When cuprous aluminum tetrabromide (C2) is calculated with DFT-LDA, the volume is 26 Å³/atom. In experiments on CuAlBr4 (P-42c), the volume is 29.04 Å³/atom (293 K, diffraction).
We ran DFT (PBEsol) on Fe3Ni (R-3m) and found that its volume is 11 Å³/atom.